Computed values

Within SevenNet-0 (machine-learned potential), Ga4TeSeS2 (Fmm2) (remark: without LO-TO splitting) is found to have a top zone-centre optical mode of 334 cm^-1.
BaSrHf2O6 (P4/mmm) (+1.5% biaxial strain in the (110) plane, other dimensions held) was studied in DFT-PBEsol, where its elastic strain energy equals 7.441 meV/atom and its avg. in-plane stress (+ = tension) equals 5.782 GPa.
HfSSe (P-6m2) was studied in r2SCAN+rVV10 (remark: doubtful), where its N(E) within ~0.2 eV of EF equals 0.072 states/eV per atom.
Within DFT-PBEsol, GaF3 (R-3c) (on the lattice of AlF3) is found to have an average nearest-neighbor distance of 1.910 Å and a mean bond length between the Ga site and its 6 nearest neighbours of 1.910 Å.
BiSb3Se4Te2 (Pm) (+1.5% biaxial strain in the (001) plane) was studied in PBE+D3(BJ), where its cell volume per atom equals 28.7 Å³ per atom.
Within DFT (LDA), MnFePtNi (Pmmm) (+2.4% equibiaxial strain in (001)) is found to have a unit-cell parameter a of 3.671 Å, a unit-cell parameter b of 3.681 Å, a unit cell dimension c of 3.567 Å, a density of 12.56 g/cm3, an average nearest-neighbor distance of 2.559 Å and a minimum first-shell distance around Pt of 2.559 Å.
Within DFT-PBE, In3AlB2P6 (Cm) is found to have a theoretical Eg^dir of 0.587 eV.
Within LAK, HgCuAl2O4 (P-6m2) is found to have a theoretical band-gap energy of 0.00 eV.
TaP (I41md) (+3.38% shear strain between [100] and [001]) was studied in DFT-PBEsol, where its average nearest-neighbor distance equals 2.497 Å, its minimum first-shell distance around P equals 2.484 Å and its distance from phosphorus to the furthest atom in its first coordination sphere equals 2.535 Å.
HfO2 (P42/nmc) was studied in DFT-PBE (remark: doubtful: it includes the strain energy of another functional's geometry), where its formation energy from the elements equals -3.58 eV per atom. Experimentally, HfO2 (monoclinic, P21/c) has a formation enthalpy of -1144.7 kJ/mol (298 K).
ordered CdS0.5Se0.25Te0.25 (Pm) was studied in r2SCAN+rVV10, where its cell volume per atom equals 23.3 Å³ per atom.
CdIn2Se4 (Fmm2) was studied in DFT-PBE, where its cell volume per atom equals 30.1 Å³ per atom.
Within DFT-PBE, CaZrAg2Pb2 (P-62m) (remark: doubtful) is found to have a second-order elastic constant C44 of 33.69 GPa, a Poisson's ratio (Hill) of 0.303, a longitudinal acoustic velocity (polycrystalline average) of 3.376 km s⁻¹, a polycrystalline transverse sound velocity of 1.795 km s⁻¹ and a Debye temperature from elastic constants of 206.0 K.
AuAg2Sn3 (Cmmm) was studied in DFT (LDA), where its density equals 10.42 g/cm3, its average nearest-neighbor distance equals 3.002 Å, its unit-cell parameter a equals 4.489 Å, its unit-cell parameter b equals 13.63 Å, its unit cell dimension c equals 4.004 Å and its mean bond length between the Sn site and its 12 nearest neighbours equals 3.077 Å.
monoclinic SrC2 (ε_[001] = -2%, uniaxial) was studied in optB88-vdW (remark: doubtful), where its directional harmonic mean hole mass ⟨1/mh*⟩⁻¹ equals 4.015 m_e.
CuAlBr4 (Cmmm) was studied in DFT (LDA), where its cell volume per atom equals 23.1 Å³ per atom. Measurements on CuAlBr4 (P-42c) find a volume of 29.04 Å³/atom (293 K, diffraction).
Within PET-MAD-S 1.6 (machine-learned potential), VPdGe (P4/nmm) is found to have a formation energy from the elements of -0.33 eV per atom.
Within DFT-PBE, LaPdGa6 (P4/mmm) (-3.6% equibiaxial strain in (110)) is found to have a strain perpendicular to the (110) plane of 4.658 %.
Within DFT-PBE, Cs2NiAs2 (Cmcm) is found to have a unit-cell parameter a of 7.250 Å, a unit-cell parameter b of 14.81 Å and a unit cell dimension c of 6.177 Å.
Within DFT-PBE, LaYO3 (P3m1) is found to have a theoretical Eg^dir of 4.439 eV.
Within DFT-PBE, InAlO3 (R32) (R32-ordered, unlike-pair fraction 88%) is found to have a formation energy from the elements of -2.14 eV per atom.
Within DFT-PBEsol, La2AgCuSi2 (P-6m2) (+0.8% uniaxial strain along [0001]) is found to have a cell volume per atom of 21.9 Å³ per atom.
Within DFT-HSE06, In6PAs5 (Cm) (-4.5% equibiaxial strain in (100)) is found to have a theoretical Eg^dir of 0.592 eV.
CsCoSiO4 (Pna21) was studied in PBE+U, where its unit-cell parameter a equals 9.417 Å, its unit-cell parameter b equals 9.571 Å and its unit cell dimension c equals 5.485 Å.